Computed values

Task: estimate the r2SCAN + SOC result for Sc2S3 (space group #15).
Answer: valence-band spin-orbit splitting ΔSO 0.092 eV, spin splitting of the valence band 0.00 meV, k-linear spin-splitting coefficient of the valence band 0.00 eV Å, spin-splitting energy ΔE (CB) 0.00 meV and coefficient α of the linear-in-k spin splitting in the conduction band 0.00 eV Å

Q: What does r2SCAN give for Sr2MgNi4Ge3 (space group #115)?
A: The interband contribution to ε2 at 3 eV is 7.2 and the interband contribution to ε2 at 5 eV is 5.4.

Q: What does r2SCAN+U give for Bi2MnF11 (space group #15)?
A: The Bader volume averaged over Bi sites is 15.4 Å³, the Bader volume averaged over Mn sites is 6.2 Å³ and the Bader volume averaged over F sites is 14.8 Å³.

Task: estimate the r2SCAN result for Zr2ZnGa (space group #123).
Answer: nearest-neighbour Zr–Ga distance 2.92 angstrom and nearest-neighbour Zr–Zn distance 2.92 angstrom

Task: estimate the r2SCAN+rVV10 result for SnSe (space group #63).
Answer: dE_g/dP -439 meV/GPa, theoretical hydrostatic deformation potential of the gap (dE_g/dlnV) 6.97 eV, theoretical logarithmic volume derivative of the minimum direct bandgap 1.43 eV and K 15.9 GPa
When SnSe (GeS-type orthorhombic (Phase I), Pnma) is measured, the bulk modulus is 39.8 GPa (powder, 300 K, EOS fit to synchrotron XRD P-V data).

Task: estimate the r2SCAN result for Pd5Te (space group #12).
Answer: N(EF) 0.67 per eV per atom

Task: estimate the r2SCAN result for CuF2 (space group C2/m).
Answer: m*_DOS (electrons) 8.9 mₑ, conduction-band effective DOS at 300 K 6.7e+20 cm⁻³, spacing of the two lowest conduction bands in the spin channel of the CBM 0.00 eV, effective mass of holes 5.2 mₑ, hole DOS effective mass 5.8 mₑ and hole effective density of states (Nv) at 300 K 3.5e+20 cm⁻³

Task: estimate the r2SCAN result for Cu8Au4Ge (space group Pmm2).
Answer: occupation n_3d per Cu atom 9.8, centre of gravity of the occupied Cu 3d states with respect to the Fermi energy -2.84 eV, occupation n_5d per Au atom 9.7, centre of gravity of the occupied Au 5d states with respect to the Fermi energy -4.88 eV, occupation n_4s per Ge atom 1.7 and centre of gravity of the occupied Ge 4s states with respect to the Fermi energy -8.42 eV

Task: estimate the HSE06 result for MgP2O6 (space group #15).
Answer: theoretical energy band gap 7.89 eV

Task: estimate the r2SCAN+rVV10 result for KTlZnI4 (space group #11).
Answer: Zn 3d-band center vs. VBM (occupied states) -6.04 eV, occupation n_5p per I atom 5.5 and I 5p-band center vs. VBM (occupied states) -1.24 eV

Q: What does HSE06 give for RbKNbF6 (space group #163)?
A: The theoretical energy band gap is 2.47 eV.

Task: estimate the r2SCAN result for BaAg3Sn (space group #107).
Answer: V/N 26.1 Å³ per atom